Calculations on trigonal Cd₂SSe (P3m1) with HSE06@PBE yield a computed band gap of 1.48 eV. Calculations on orthorhombic SiGe (Pmna) with WC yield a computed band gap of 0.43 eV. In the lab, Si0.5Ge0.5 (alloy, amorphous) shows an optical gap of 1.43 eV (film, hydrogenated a-Si,Ge:H, about 50 at.% Ge, magnetron sputtered, Tauc plot). With PBE, we obtain for tetragonal Al₂InN₃ (aluminum indium nitride) (I4/mmm) a computed band gap of 2.00 eV. Calculations on hexagonal Cd₂ZnO₃ (cadmium zinc oxide) (P6̄m2) with PBEsol yield a computed band gap of 0.00 eV. With GW (G₀W₀@PBE), we obtain for tetragonal HfTiO₄ (hafnium titanium oxide) (I4̄m2) a computed band gap of 4.01 eV. In the lab, HfTiO4 (orthorhombic, Pbcn) shows an optical gap of 3.42 eV (film, annealed, indirect allowed transition, XPS Hf:Ti 0.38:0.62, optical absorption). With LDA, we obtain for tetragonal InAuP₂ (indium gold phosphide) (P4̄m2) a computed band gap of 0.00 eV. Calculations on trigonal MgSiN₂ (P3m1) (under 3 GPa) with GW (G₀W₀@PBE) yield a computed band gap of 2.95 eV. In the lab, MgSiN2 (wurtzite-type superstructure, orthorhombic, Pna21) at ambient pressure shows a band gap of 5.6 eV (powder, X-ray absorption and emission spectroscopy). With HSE06@PBE, we obtain for beta-quartz GeO₂ a computed band gap of 5.19 eV. Measurements on GeO2 (rutile, P42/mnm) find a band gap of 4.6 eV. Calculations on monoclinic ZrTiSiGe (Pm) (uniaxially strained by +0.8% along [010]) with r²SCAN yield a computed band gap of 0.00 eV. Calculations on rhombohedral Mg₂Ni₃P (magnesium nickel phosphide) (R3̄m) (uniaxially strained by +0.5% along [0001]) with PW91 yield a computed band gap of 0.00 eV. Calculations on cubic perovskite CsSrF₃ with PBEsol yield a computed band gap of 6.29 eV. With PBE, we obtain for a 2D sheet of MoSe₂ (molybdenum selenide) (cell parameters taken from MoS₂) a computed band gap of 1.38 eV. Calculations on orthorhombic TaNbAsP (Imm2) (ε_biax = +1% in the (001) plane) with PBEsol yield a computed band gap of 0.00 eV. With PBEsol, we obtain for tetragonal PdCoSi₄ (palladium cobalt silicide) (P4/mmm) a computed band gap of 0.00 eV. Calculations on AgTaO3 (Pm-3m) (-3% biaxial strain in the (001) plane, other dimensions held) with HSE06@PBE yield a computed band gap of 3.47 eV. Calculations on orthorhombic Fe₂SeTe (Pmmn) (uniaxially strained by -0.8% along [001]) with PBEsol yield a computed band gap of 0.00 eV. With WC, we obtain for rhombohedral InFeO₃ (indium iron oxide) (R3c) (ISPIN = 1) a computed band gap of 0.00 eV. With AM05, we obtain for perovskite HgTiO₃ (R3̄c) a computed band gap of 1.39 eV. With revPBE, we obtain for ZnGeN2 (P3m1) (on the lattice of ZnSiN2) a computed band gap of 0.00 eV. As measured, unstrained ZnGeN2 (Pna21) has a band gap of 3.2 eV. With rev-vdW-DF2, we obtain for TaTe4 (P4/mcc) a computed band gap of 0.00 eV. Measurements on it find a band gap of 0 eV (metallic, no gap). With r²SCAN, we obtain for MoP (Pnma) a computed band gap of 0.00 eV. Measurements on MoP (P-6m2) find a band gap of 0 eV (a metal, no gap). Calculations on tetragonal BaCaF₂Cl₂ (P4mm) with HSE06@PBE yield a computed band gap of 6.51 eV. Calculations on MgZn2O3 (P3m1) (+2.4% biaxial strain in the (0001) plane) with HSE06@PBE yield a computed band gap of 2.98 eV. When MgZn2O3 (alloy, P63mc) is measured, the band gap is 3.99 eV (film, optical transmission). Calculations on tetragonal MgC₂ (magnesium carbide) (I4/mmm) with HSE06@PBE yield a computed band gap of 2.94 eV. Calculations on a 2D sheet of GeTe with PBE yield a computed band gap of 0.87 eV. With PBE, we obtain for B1 AlN (ε_biax = +2% in the (111) plane) a computed band gap of 4.06 eV. Measurements on unstrained AlN (P63mc) find a band gap of 6.28 eV. With PBE, we obtain for Hf5ZrN6 (P4/mmm) a computed band gap of 0.00 eV. With HSE06, we obtain for tetragonal ErNbO₄ (erbium niobium oxide) (I4̄m2) (ε_biax = +2% in the (001) plane) a computed band gap of 0.00 eV. With HSE06, we obtain for SrTiO3 (P63/mmc) (-1% uniaxial strain along [1-100]) a computed band gap of 3.37 eV. In experiments on unstrained SrTiO3 (Pm-3m), the band gap is 3.31 eV (powder, diffuse reflectance). With r²SCAN, we obtain for Bi2TaS3 (P-3m1) (at 1 GPa) a computed band gap of 0.00 eV. With HSE06@PBE, we obtain for monoclinic InGaAl₂O₆ (indium gallium aluminum oxide) (Cm) (ε_biax = -1% in the (001) plane) a computed band gap of 4.56 eV. Calculations on 3R-MoSSe (R3m) with vdW-DF2 yield a computed band gap of 0.67 eV. Experiment gives MoSSe (Janus 1H monolayer, P3m1) an optical gap of 1.75 eV (monolayer, 77 K, photoluminescence).